Simulation summary

Sb4O4SeTe [C2/m] by MACE-MPA-0 (machine-learned potential) -> lowest zone-center optical phonon frequency (negative if imaginary) -93.56 cm-1
MnFePtNi [Pmm2, no. 25], biaxial ε∥ = -1.5%, (001) plane by PBE -> mean atomic volume 13.0 A^3/atom
Mn4SeTe3 [P-6m2] by PBEsol (remark: not the ground state) -> spin polarization ratio near the Fermi energy -28.56 %, largest local magnetic moment (spin contribution) 3.513 μ_B
kesterite CNTS by PBEsol -> mean atomic volume 18.4 A^3/atom
half-Heusler yttrium platinum antimonide, biaxial ε∥ = +2%, (001) plane by PET-OMat-S (machine-learned potential) -> mean atomic volume 24.7 A^3/atom; vs lab value: unstrained YPtSb (F-43m): volume = 23.05 Å³/atom (diffraction)
CuMnSb [I4̄m2, no. 119], biaxial ε∥ = +2%, (001) plane by MACE-MPA-0 (machine-learned potential) -> mean atomic volume 19.4 A^3/atom
K2NiF6 [Fm-3m], on the lattice of Rb2NiF6 by PBE -> static εr 10.9
AuScSe₂ [P3m1, no. 156] by PET-MAD-S 1.6 (machine-learned potential) -> mean atomic volume 26.1 A^3/atom
HfTi₃N₄ [Pm3̄m, no. 221] by LDA -> VRH Poisson's ratio 0.232, longitudinal wave velocity of the polycrystalline aggregate 8.424 km s⁻¹, transverse elastic wave velocity in the polycrystal 4.978 km s⁻¹, ΘD (elastic) 768.5 K
PtBi₄ [P4/nbm, no. 125], [110]–[001] shear strain: +5.4% by PBE -> E_strain 0.870 meV atom⁻¹, tangential stress 0.251 GPa
cubic lead(II) titanate by PBEsol -> reciprocal of the direction-averaged inverse hole effective mass 0.410 m0
SnGeSi₂O₈ [Imm2, no. 44], biaxial ε∥ = -2%, (010) plane by r2SCAN -> conduction-band effective mass 0.35 m0
molybdenum(IV) telluride, freestanding sheet, in-plane uniaxial ε = +4.5%, ⊥ shortest lattice translation, other dimensions kept constant by HSE06@PBE -> calculated smallest direct gap 1.455 eV
Be2C [Fm-3m] by revPBE -> calculated band gap 1.16 eV
SiGe [Imm2, no. 44], biaxial ε∥ = -2%, (001) plane by GFN1-xTB (tight binding) -> lowest zone-center optical phonon frequency (negative if imaginary) 49.88 cm-1
PdCo₂B [Pnma, no. 62] by WC -> density of states within about 0.4 eV of the Fermi energy 0.945 states/eV per atom, spin polarization ratio near the Fermi energy -59.97 %, largest local magnetic moment (spin contribution) 1.266 μ_B
BaGeO₂S [P4/mmm, no. 123] by PBE+D3 -> E_form -1.46 eV atom⁻¹
RhCuAl₂ [P4/mmm, no. 123], biaxial ε∥ = -1%, (001) plane by PBEsol -> mean atomic volume 13.1 A^3/atom
cubic spinel dicadmium stannate by r2SCAN -> K0 147 GPa
V13Cu3 [P4/mmm] by MACE-MPA-0 (machine-learned potential) -> second-order elastic constant C44 64.33 GPa, VRH Poisson's ratio 0.353, longitudinal wave velocity of the polycrystalline aggregate 5.817 km s⁻¹, transverse elastic wave velocity in the polycrystal 2.775 km s⁻¹, ΘD (elastic) 395.2 K
RhCo [Imma] by SevenNet-l3i5 (machine-learned potential) -> transverse elastic wave velocity in the polycrystal 2.830 km s⁻¹, ΘD (elastic) 405.4 K
B2 AuCd [Pm3̄m, no. 221], biaxial ε∥ = +1.6%, (001) plane by PBEsol (remark: without LO-TO splitting) -> ω_max(Γ) 126 cm-1
Mg₈S₇Se [P3m1, no. 156] by PBEsol+D3(BJ) -> calculated smallest direct gap 2.654 eV
NaH4BO4 [P21/c], at 0.5 GPa by PBE+D3(BJ) -> reciprocal of the direction-averaged inverse hole effective mass 6.512 m0